DFT results

Compound; Symmetry; Case; experiment; Method; Remark; Average volume per atom [Å3/atom]
Ba2PbSnO6; P4/mmm; uniaxial strain ε = -0.75% along [100]; -; PBEsol; -; 14.9
IrCoGeSi; P21; -; -; PET-OMat-S (machine-learned potential); -; 13.3
Pd5B; I4/mmm; uniaxial strain ε = -1.2% along [110]; -; PET-OMAD-S (machine-learned potential); -; 13.6
Ru5Pt3Ag2; Cmmm; uniaxial strain ε = -3% along [100]; -; CHGNet 0.3.0 (machine-learned potential); -; 15.3
ordered KNaSi0.25Ge0.75As2; C2; biaxially strained by -1.2% in the (001) plane; -; PET-OMat-S (machine-learned potential); -; 28.7
Zn3S2Se; P3m1; biaxially strained by -2.4% in the (11-20) plane; -; PBE+D3(BJ); -; 20.0
Cu2HgSnS4; I-4; -; -; WC; -; 21.2
ordered W0.5Mo0.5S0.75Se1.25; P3m1; external pressure of 6 GPa; -; GFN1-xTB (tight binding); -; 16.9
PtPdSi2; Pmn21; uniaxial strain ε = +2.4% along [100]; -; PET-MAD-S 1.6 (machine-learned potential); -; 15.0
CaZrBi2; R-3m; -; -; MACE-MPA-0 (machine-learned potential); -; 30.2
α-cristobalite SiO2; -; biaxially strained by +1% in the (110) plane; unstrained SiO2 (P41212): volume = 14.36 Å³/atom (301 K, diffraction); LDA; -; 14.2
PbCdSeTe; R3m; biaxially strained by -1% in the (0001) plane; -; PBE; -; 28.8
fcc Pd; -; -; volume = 14.75 Å³/atom (diffraction); LDA; -; 14.2
TaN; P63mc; -; TaN (P6/mmm): volume = 11.31 Å³/atom (diffraction); PBEsol; -; 12.8
TiHfCN; P4/mmm; biaxially strained by -0.8% in the (100) plane; -; SevenNet-l3i5 (machine-learned potential); -; 11.1
ordered NiSi0.25Ge0.75; Pm; -; -; PBEsol; -; 12.8
ordered GaAs0.8Sb0.2; R3m; biaxially strained by -1% in the (10-10) plane; -; vdW-DF-C09; -; 24.2
ordered Mg0.5Zn0.5O; P-4m2; -; -; LDA; -; 11.4
MoAl3; I4/mmm; -; MoAl3 (Cm): volume = 15.11 Å³/atom (diffraction); r2SCAN; -; 14.9
SrTiO3; Amm2; biaxially strained by -1% in the (010) plane; unstrained SrTiO3 (Pm-3m): volume = 11.91 Å³/atom (diffraction); rigid-ion Morse (force field); doubtful; 11.9
Y6Fe16Al7; Fm-3m; -; -; PBE; -; 15.8
ZrCr2MoN4; P-3m1; P3m1 atomic arrangement with 25% mixed pairs; -; LDA; -; 9.2
ordered InSe0.5S0.5; P-6m2; -; -; revPBE+D3(BJ); -; 27.0
ordered Ba0.5Sr0.5TiO3; Amm2; -; -; PBE; -; 13.0